Computed values

[HSE] cubic ordered Zr0.25Ti0.75N [Pm-3m, cubic], Zr 3d5/2 core level: binding energy with respect to EF = 178.42 eV
[r²SCAN+U] monoclinic YCoW2O8 [P2, monoclinic]: Co-site μ_spin magnitude (incl. SOC) = 2.56 μ_B
[r²SCAN] tetragonal FeAl2B2 [P4/mbm, tetragonal]: maximum phonon frequency = 857 cm-1, mean phonon frequency = 410 cm-1, TD derived from the average phonon frequency = 786 K, maximum phonon gap = 163 cm-1, phonon zero-point energy EZP = 76.2 meV/atom, isochoric specific heat capacity (298 K) = 0.685 J/g·K
[r²SCAN+U] Ca2TaWO6 [R3], at 300 K: median MFP of heat-carrying phonons = 17 nm, median group velocity vg of the heat carriers = 3.1 km/s, median relaxation time of heat-carrying phonons = 4.6 ps
[r²SCAN] monoclinic RbBiO2 [C2/c, monoclinic]: mean onsite force constant of the rubidium atoms = 41 N/m, mean onsite force constant of the bismuth atoms = 273 N/m, mean onsite force constant of the oxygen atoms = 134 N/m
[r²SCAN] orthorhombic tantalum dioxide fluoride [Imma, orthorhombic] (remark: has imaginary modes): most negative vibrational frequency of the lattice = -28 cm-1, maximum phonon frequency = 1081 cm-1, highest longitudinal-optic mode frequency at the Brillouin zone centre = 1081 cm-1
[PBEsol+SOC] rhombohedral Ni3Sn4 [R-3m, rhombohedral]: phonon energy at 50% accumulation of the 77 K electrical resistivity = 12 meV
[HSE06+SOC] orthorhombic NaTa3N5 [Cmcm, orthorhombic], n-type carriers: thermoelectric power at 900 K and a carrier density of 1e+18 cm⁻³ = 9 μV K⁻¹, thermoelectric power at 900 K and a carrier density of 1e+19 cm⁻³ = 9 μV K⁻¹, thermoelectric power at 900 K and a carrier density of 1e+20 cm⁻³ = 10 μV K⁻¹, thermoelectric power at 900 K and a carrier density of 1e+21 cm⁻³ = 17 μV K⁻¹
[r²SCAN+rVV10] orthorhombic Cs2BeCl4 [Pnma, orthorhombic]: minimum beryllium–chlorine bond distance d_min = 2.03 Å, minimum cesium–chlorine bond distance d_min = 3.41 Å
[r²SCAN+SOC] monoclinic Na3SnSi3O9F [C2/m, monoclinic], p-type transport (remark: The holes are so heavy that they may hop rather than move in bands, which the calculation assumes): thermoelectric power at 900 K and a carrier density of 1e+18 cm⁻³ = 786 μV K⁻¹, thermoelectric power at 900 K and a carrier density of 1e+19 cm⁻³ = 588 μV K⁻¹, thermoelectric power at 900 K and a carrier density of 1e+20 cm⁻³ = 390 μV K⁻¹, thermoelectric power at 900 K and a carrier density of 1e+21 cm⁻³ = 192 μV K⁻¹
[HSE06+SOC] tetragonal MgZnSi2P4 [I-4, tetragonal], n-type carriers: thermoelectric power at 600 K and a carrier density of 1e+18 cm⁻³ = -464 μV K⁻¹, thermoelectric power at 600 K and a carrier density of 1e+19 cm⁻³ = -272 μV K⁻¹, thermoelectric power at 600 K and a carrier density of 1e+20 cm⁻³ = -136 μV K⁻¹, thermoelectric power at 600 K and a carrier density of 1e+21 cm⁻³ = -63 μV K⁻¹
[r²SCAN] hexagonal La3CoInS7 [P63, hexagonal]: average volume per atom = 23.6 Å³ per atom [measured: volume 23.24 Å³/atom (173 K, diffraction)]